{"compound": "quartz (silica)", "space_group": "P3221, trigonal", "system": "(0001) slab, d_slab = 9.1 Å", "measured": "bulk SiO2 (hexagonal, P3121): band gap = 8.9 eV (direct)", "method": "HSE06@PBE", "calculated VBM–CBM gap [eV]": 5.54}
{"compound": "InAl2N3", "space_group": "Cmc21", "system": "(110) surface, 14.7 Å film", "method": "PBE0@PBE", "calculated VBM–CBM gap [eV]": 3.55}
{"compound": "(11-20)-oriented BeTiCTe surface", "space_group": "R3m, rhombohedral", "system": "d_slab = 5.0 Å", "method": "PBE", "remark": "doubtful: the cells may differ in a second way, such as a distortion that only some of them made, so their differences needn't come from the stated change", "calculated VBM–CBM gap [eV]": 0.22}
{"compound": "(0001)-oriented hexagonal lanthanum oxide surface", "space_group": "P-3m1, trigonal", "system": "d_slab = 6.0 Å", "measured": "bulk La2O3 (P-3m1): band gap = 5.4 eV", "method": "WC", "calculated VBM–CBM gap [eV]": 4.14}
{"compound": "ZrMoS4", "space_group": "Cm, monoclinic", "system": "freestanding sheet, thickness of 2 layers", "method": "PBE+D3(BJ)", "calculated VBM–CBM gap [eV]": 0.00}
{"compound": "TiMo", "space_group": "Cmmm", "method": "LDA", "calculated VBM–CBM gap [eV]": 0.00}
{"compound": "(100)-oriented ordered Hf0.5Zr0.5O2 surface", "space_group": "Cmmm, orthorhombic", "system": "d_slab = 13.8 Å", "method": "PBE", "calculated VBM–CBM gap [eV]": 3.73}
{"compound": "palladium", "space_group": "Cmcm, orthorhombic", "measured": "Pd (Fm-3m): band gap = 0 eV (a metal, no gap)", "method": "PBEsol", "calculated VBM–CBM gap [eV]": 0.00}
{"compound": "ordered Zr0.5Ti0.5O2", "space_group": "I41/a, tetragonal", "measured": "Zr0.5Ti0.5O2 (alloy, Pbcn): band gap = 3.65 eV (diffuse reflectance at room temperature)", "method": "HSE06", "calculated VBM–CBM gap [eV]": 4.80}
{"compound": "Ag", "space_group": "Fm-3m", "system": "(001) surface, 12.0 Å film", "measured": "bulk Ag (Fm-3m): band gap = 0 eV (a metal, no gap)", "method": "SCC-DFTB (tight binding)", "calculated VBM–CBM gap [eV]": 0.00}
{"compound": "(001)-oriented Mg2ZnO3 surface", "space_group": "Immm, orthorhombic", "system": "d_slab = 9.1 Å", "method": "HSE06@PBE", "calculated VBM–CBM gap [eV]": 2.98}
{"compound": "(11-20)-oriented BiInAsSb surface", "space_group": "R3m, rhombohedral", "system": "d_slab = 8.2 Å", "method": "LDA", "calculated VBM–CBM gap [eV]": 0.00}